DFT results

compound & space group & system & method & remark & result & measured \\
\hline
Pt$_{32}$N & Pm-3m, No. 221 & no spin & DFT (r2SCAN) & - & volume 15 Å³ per atom & - \\
CaCrO4 & I41/amd & (100) surface, no spin & DFT (r2SCAN) & - & surface energy 0.4 J/m² & - \\
Th2Ni5B4 & C2/m & - & DFT (r2SCAN) & - & elongation of the equilibrium shape 1.14; flatness of the equilibrium shape 1.05; share of the equilibrium shape on its main form of face 25 %; mean surface energy of the equilibrium shape 1.919 J/m²; formation energy of a 5 nm particle -0.337 eV per atom; sphericity of the equilibrium shape 0.94 & - \\
InTaO$_4$ & Cmcm, No. 63 & - & DFT (r2SCAN) & - & volume 15 Å³ per atom & InTaO4 (P2/c): volume = 11.98 Å³/atom (diffraction) \\
Lu$_2$MoO$_6$ & C2/c, No. 15 & (42-1) slab & DFT (r2SCAN) & - & surface energy 0.9 J/m² & - \\
AgC$_4$N$_3$ & Ima2, No. 46 & - & r2SCAN+rVV10 & - & volume 15 Å³ per atom & - \\
SrLuCuS$_3$ & Cmcm, No. 63 & - & DFT (r2SCAN) & - & volume 21 Å³ per atom & volume = 21.15 Å³/atom (298 K, diffraction) \\
ErFe3Ge2 & P6/mmm & - & DFT (r2SCAN) & 4f moments left out & largest atomic moment 2.48 μB; magnetisation 0.00 T; size of the spin polarisation at Fermi level 0.00 %; lead of parallel spins over the best other order -73 meV per magnetic atom & - \\
Zr$_2$CSe MAX phase & - & - & r2SCAN+rVV10 & - & volume 16 Å³ per atom & - \\
Sr$_3$PtP$_4$ & Immm, No. 71 & - & DFT (r2SCAN) & - & density 4.95 g/cm³; cohesive energy 4.19 eV/atom; states at Fermi level 0.18 per eV per atom & - \\
NbFe$_3$Al$_2$ & C2/m, No. 12 & - & DFT (r2SCAN) & - & density 6.59 g/cm³; energy above competing phases 81 meV/atom; cohesive energy 4.79 eV/atom; states at Fermi level 0.62 per eV per atom & - \\
ordered Ta$_{0.2}$Nb$_{0.8}$C & Immm, No. 71 & (105) slab & DFT (r2SCAN) & - & surface energy 1.6 J/m² & - \\